Calculated properties

Cd3STe2 (P63mc) | PBEsol | ΔEf: -0.43 eV per atom
ordered ScAl0.5In0.5 (Fm-3m), with the lattice vectors of Sc2ZnIn | SevenNet-0 (machine-learned potential) | lowest zone-centre optic mode frequency (negative when imaginary): 113.1 cm-1
Al5N2As3 (R3m) | LDA | calculated band-gap energy: 0.00 eV
RhAl2 (Cmcm) | LDA | ΔEf: -0.76 eV per atom
NiO (P42/mmc) | r2SCAN | length of lattice vector a: 2.789 angstrom | lattice parameter c: 4.960 angstrom | calculated density: 6.428 g/cm^3 | average nearest-neighbor distance: 1.866 angstrom | mean interatomic distance between oxygen and its 4 nearest neighbouring atoms: 1.866 angstrom [measured: NiO (NaCl type, Fm-3m): density 6.8 g/cm³ (pycnometry)]
CdPbTeO6 (P312), with the lattice vectors of CdSnTeO6 | PBEsol | lowest zone-centre optic mode frequency (negative when imaginary): 50.02 cm-1
Ga3P2As (Imm2) | PBEsol | ΔEf: -0.37 eV per atom
YSc2InN (P4/mmm) | rev-vdW-DF2 | density of states N(E) averaged over approximately EF ± 0.4 eV: 0.488 states/eV per atom
LaScCu2O4 (P-3m1) | SevenNet-l3i5+D3(BJ) (machine-learned potential) | ΔEf: -2.23 eV per atom
Cd2Hg3S3Se2 (Imm2) | HSE06 | calculated band-gap energy: 0.73 eV
BiGeSbSe4 (R3m) | r2SCAN (remark: doubtful: it includes the strain energy of another functional's geometry) | ΔEf: -0.26 eV per atom
ordered ZnS0.5Te0.5 (P3m1), under uniaxial strain of +3% in the [0001] direction, other dimensions fixed | HSE06 | calculated band-gap energy: 1.07 eV [measured: unstrained ZnS0.5Te0.5 (alloy): band gap 2.36 eV]
Mn3GaN (P4/mmm) | r2SCAN (remark: not the ground state) | density of states N(E) averaged over approximately EF ± 0.4 eV: 0.509 states/eV per atom | largest local spin magnetic moment μ_spin: 3.299 μB [measured: Mn3GaN (cubic, Pm-3m): ordered moment 2.34 μB (for Mn, 4.2 K)]
CaZnCN (P4/nmm) | SCAN | density of states N(E) averaged over approximately EF ± 0.2 eV: 0.218 states/eV per atom
NaLiSc2Te4 (I-4) | r2SCAN | electron band mass: 1.57 m0
Ge2TeSe4S2 (C2), -3% uniaxial strain along [010] | r2SCAN+rVV10 | density of states N(E) averaged over approximately EF ± 0.2 eV: 0.100 states/eV per atom | ΔE vs. the undeformed cell: 6.358 meV per atom | uniaxial stress (tension positive): -2.892 GPa
β-GaSe (P63/mmc), under 2 GPa pressure | LDA | calculated Eg^dir: 0.749 eV [measured: GaSe (P63/mmc) at ambient pressure: smallest direct gap 1.97 eV (powder, diffuse reflectance)]
Hg3CdS2Se2 (Cmm2) | r2SCAN | lowest zone-centre optic mode frequency (negative when imaginary): 13.63 cm-1
FePd2Cu (P4/mmm), ε_[001] = -0.75%, uniaxial | rev-vdW-DF2 | density of states N(E) averaged over approximately EF ± 0.2 eV: 0.702 states/eV per atom | Fermi-surface average of vF: 4.272 10⁵ m/s | spin polarization around the Fermi energy: -55.41 % | largest local spin magnetic moment μ_spin: 2.958 μB | ΔE vs. the undeformed cell: 0.194 meV per atom | uniaxial stress (tension positive): -0.477 GPa
hexagonal W2N3 | r2SCAN+D3(BJ) | mean atomic volume: 11.2 A^3/atom
In3AlAs3N (R3m) | PBEsol | calculated band-gap energy: 0.00 eV
TaNbV4 (F-43m), on the lattice of ZrNbV4 | r2SCAN (remark: without LO-TO splitting) | highest-frequency Γ mode without LO–TO splitting: 317 cm-1
MgHg3Se3Te (Pmm2) | PET-OMAD-S (machine-learned potential) | ΔEf: -0.42 eV per atom
K2ScSbTe3S (Pm), under uniaxial strain of +2.4% in the [001] direction, other dimensions fixed | TASK | calculated Eg^dir: 2.196 eV